Simulation summary

Q: What does DFT (PBEsol) give for Ti3NbCu2 in P4/mmm?
A: The enthalpy of formation is 0.0 eV/atom.

Task: estimate the AFQMC result for CaSr3S4 in Cmmm.
Answer: cohesive energy of the solid 4.838 eV/atom

Q: What does DFT (PBEsol) give for ScGaCO in P6_3mc?
A: The reciprocal of the direction-averaged inverse hole effective mass is 0.515 m_0, the G_VRH is 108.8 GPa, the Young's modulus (Voigt–Reuss–Hill average) is 270.9 GPa, the elastic constant C11 is 347.9 GPa and the elastic constant C12 is 87.77 GPa.

Q: What does MS2 give for Sr2Ca3Bi2O2 in P-4m2 (remark: doubtful: it includes the strain energy of another functional's geometry)?
A: The mixing enthalpy with respect to P4/mmm Sr5Bi2O2 and P4/mmm Ca5Bi2O2 is 9.662 meV per atom.

Q: What does DFT (PBEsol) give for CaCuSb in P6_3/mmc (in the CaCuAs lattice)?
A: The lowest optical-branch frequency at the BZ center (negative for an imaginary mode) is -49.61 cm-1.

Task: estimate the DFT (PBEsol) result for MgAu3In2 in P-3m1 (in the MgRh3In2 lattice).
Answer: density of electronic states g(E) within roughly 0.2 eV on either side of the Fermi level 0.278 states/eV per atom, ħω_p (directional average) 8.075 eV, Drude plasma frequency for light polarized in the basal plane 8.103 eV, Drude plasma energy ħω_p along the c axis 8.018 eV, direction-averaged ρλ 9.671 10⁻¹⁶ Ω m² and ρ0λ within the basal plane 9.549 10⁻¹⁶ Ω m²

Q: What does PET-OMat-S+D3(BJ) (machine-learned potential) give for ordered AlSI0.5Br0.5 in Cm (+2.4% [010]/[100] shear strain) (remark: without LO-TO splitting)?
A: The highest Γ-point phonon frequency is 481 cm-1.

When LuCu4In (F-43m) is measured, the Debye temperature is 305 K (calorimetric, relaxation calorimetry).
Task: estimate the r2SCAN meta-GGA result for LuCu4In in F-43m.
Answer: Poisson's ratio (Voigt–Reuss–Hill average) 0.281, isotropic aggregate VP 4.514 km s⁻¹, aggregate shear-wave velocity VS 2.493 km s⁻¹ and elastic-constant Debye temperature TD 335.3 K

Q: What does DFT (PBEsol) give for Zr3Bi in P6_3/mmc?
A: The density of electronic states g(E) within roughly 0.2 eV on either side of the Fermi level is 1.195 states/eV per atom.

Task: estimate the r2SCAN meta-GGA result for Al4BSb5 in R3m.
Answer: calculated density 4.426 g/cm^3, average nearest-neighbour interatomic distance 2.555 Å, cell parameter a 4.246 Å, c-axis lattice parameter 52.44 Å and first-shell ⟨d⟩ at the Sb site 2.605 Å

Q: What does r2SCAN meta-GGA give for LiMgTeI in P3m1 (remark: doubtful)?
A: The reciprocal of the direction-averaged inverse hole effective mass is 0.522 m_0.

Task: estimate the HSE06 hybrid DFT result for CoB in Pnma (+1.5% shear strain between [001] and [010]).
Answer: E_strain 1.264 meV per atom and shearing stress 3.632 GPa

Q: What does DFT (PBEsol) give for W2GaC in P6_3/mmc (6 GPa)?
A: The lowest optical-branch frequency at the BZ center (negative for an imaginary mode) is 62.56 cm-1.

Q: What does SCAN+rVV10 give for BeAg2SiSe4 in I-4?
A: The me* is 0.16 m_0.

Q: What does r2SCAN meta-GGA give for CaPdAl6 in P4/mmm (-0.8% biaxial strain in the (001) plane)?
A: The lowest optical-branch frequency at the BZ center (negative for an imaginary mode) is 106.7 cm-1.

Q: What does DFT (PBEsol) give for SrCa2PbTeSe3 in Pm?
A: The incompressibility is 47 GPa.

Task: estimate the r²SCAN+SOC result for PdPtF6 in R-3 (+1% [0001] uniaxial strain).
Answer: calculated energy band gap 0.0 eV

Q: What does r2SCAN meta-GGA give for NaLiBaSnO4 in I-4?
A: The volume per atom is 15 Å³ per atom.

Q: What does HSE12+SOC give for AcScSeO6 in P312?
A: The calculated direct band gap is 4.464 eV.

Q: What does optPBE-vdW give for 211 MAX phase vanadium aluminium carbide ((10-10) plane strained biaxially by -1.5%)?
A: The volume per atom is 12 Å³ per atom.

Task: estimate the DFT (PBEsol) result for TiSiC2 in P6_3mc (remark: doubtful).
Answer: ε∞ (isotropic average) 15.02 and static refractive index n(0) averaged over directions 3.876

Task: estimate the DFT (PBEsol) result for KYSe2 in R3m.
Answer: volume per atom 28 Å³ per atom

Q: What does HISS give for Ag4Br2I3Cl3 in Cm?
A: The calculated energy band gap is 0.0 eV.

Task: estimate the HSE06 hybrid DFT result for YScAl2N4 in P4mm (remark: without LO-TO splitting).
Answer: highest Γ-point phonon frequency 841 cm-1